Zr2V4TaMoGe4 in I4mm, no. 107, on the lattice of Zr2Ti4TaMoGe4 by N12 -> electronic density of states near the Fermi level (within about 0.4 eV) 0.614 states/eV per atom
Rb5AgO2Se in P4/mmm, no. 123, on the lattice of Rb5AgO2Te by DFT-PBEsol -> calculated VBM–CBM gap 1.24 eV
Ga2O2ClBr in Pmm2, no. 25 by DFT (LDA) (remark: doubtful: it includes the strain energy of another functional's geometry) -> enthalpy of formation -1.73 eV per atom
OsPd8 in I4/mmm, no. 139 by DFT-PBEsol -> C33 290.6 GPa, C44 105.1 GPa, Poisson's ratio (Voigt–Reuss–Hill average) 0.346, aggregate compressional wave velocity VP 4.938 km/s, vt (polycrystal) 2.396 km/s, ΘD (elastic) 329.1 K
fluorite-type PtSn2 in Fm-3m by AM05 -> V/N 22.3 Å³/atom [observed: volume = 22.25 Å³/atom (diffraction)]
AgIn2Sb in P4/mmm, no. 123 by DFT-PBEsol -> enthalpy of formation 0.12 eV per atom
C16H30Si2 in P-1, no. 2, at 2 GPa by rVV10 (remark: doubtful) -> CBM effective mass 3.37 m_0
Zr3Pt2NiSi3 in P3m1, no. 156 by DFT-PBEsol -> bulk modulus K 164 GPa
barium platinate in P6_3/mmc, no. 194 by DFT-r2SCAN -> density 8.251 g/cm3, average nearest-neighbor distance 2.195 Å, a-axis length 5.675 Å, cell parameter along the c axis 5.491 Å, mean distance d_avg of the 6 nearest atoms from the Pt site 2.033 Å
Sr5N2SeS in Cm by DFT-r2SCAN -> CBM effective mass 0.30 m_0
In3GaN3Sb in P3m1, no. 156, +0.5% uniaxial strain along [0001] by rev-vdW-DF2 -> electronic density of states near the Fermi level (within about 0.2 eV) 0.229 states/eV per atom, strain-induced change in total energy 0.033 meV atom⁻¹, applied uniaxial stress (σ > 0 for tension) 0.267 GPa
RuF2I2 in Cmmm, no. 65 by HISS (remark: not the ground state) -> highest spin magnetic moment among all atomic sites 1.463 Bohr magnetons